[AM05] nickel (Ni): average volume per atom = 10.4 Å³ per atom; vs measured: volume = 10.94 Å³/atom (293 K, diffraction)
[vdW-DF-C09] Al1 Cu2 In1 O4 (space group C2/m, #12), (010) slab, film thickness 7.6 Å: E_vac − E_CBM = 4.47 eV